SOGGA run on Ti3Nb3Pt2 (Pmm2, #25) finished: volume = 16.0 Å³ per atom
WC run on PdAg2I6 (P-31m) finished: volume = 30.8 Å³ per atom
optB88-vdW run on W2S (P4/nmm) finished: volume = 16.7 Å³ per atom
rMS-RPBEl run on cubic GaN, (001) in-plane biaxial strain of -1.6% finished: volume = 11.4 Å³ per atom [expt.: unstrained GaN (P63mc): volume 11.52 Å³/atom (diffraction)]
DFT-PBEsol run on BeCd3Se4 (I-42m, #121) finished: volume = 24.7 Å³ per atom
LAK run on AuCuIn2O4 (P-6m2, #187) finished: volume = 14.8 Å³ per atom
HISS run on Cs2PtCl2Br2 (Pmm2, #25), (001) in-plane biaxial strain of -1% finished: volume = 39.5 Å³ per atom
DFT-PBEsol run on Pb3HfTi2O9 (P4mm) finished: volume = 13.0 Å³ per atom
rVV10 run on InSbSTe2 (C2/m) finished: volume = 30.4 Å³ per atom
DFT (LDA) run on Cd3ZnS3Te (P3m1, #156), (0001) in-plane biaxial strain of -1.5% finished: volume = 24.5 Å³ per atom
DFT-r2SCAN run on DyYTi4Co4 (Cmmm, #65) (remark: doubtful) finished: volume = 16.8 Å³ per atom
DFT-r2SCAN run on LaPd2Pt2Ag (Imm2, #44) finished: volume = 18.5 Å³ per atom
DFT-PBEsol run on BaCd3Te4 (P4/mmm, #123) finished: volume = 31.4 Å³ per atom
DFT-PBEsol run on MgScInGa (Pmmm, #47) finished: volume = 19.5 Å³ per atom
DFT-PBEsol run on delafossite YCuO2 (R-3m, #166), (11-20) in-plane biaxial strain of +2% finished: volume = 15.4 Å³ per atom
DFT-r2SCAN run on Li3YSc2S3Te3 (P31m, #157), (10-10) in-plane biaxial strain of -0.8% finished: volume = 24.6 Å³ per atom
SG4 run on Hf2W3VC6 (P3m1, #156) finished: volume = 10.6 Å³ per atom
PBEsol+D3(BJ) run on In3Al2P5 (I-4m2) finished: volume = 22.7 Å³ per atom
PET-OMAD-S+D3(BJ) (machine-learned potential) run on WOCl4 (P-1) finished: volume = 22.2 Å³ per atom [expt.: WOCl4 (I4): volume 23.94 Å³/atom (diffraction)]
DFT-r2SCAN run on HgMg5S3Se3 (P3m1) finished: volume = 25.0 Å³ per atom
DFT (LDA) run on Ca4Pt (Pm-3m) finished: volume = 33.5 Å³ per atom
DFT (LDA) run on Li6BiSb (P4/mmm, #123) finished: volume = 17.0 Å³ per atom
DFT-r2SCAN run on AgTaTe3 (Cmcm) finished: volume = 26.2 Å³ per atom
DFT-PBEsol run on CaSc2Pd3 (P4/mmm, #123) finished: volume = 18.7 Å³ per atom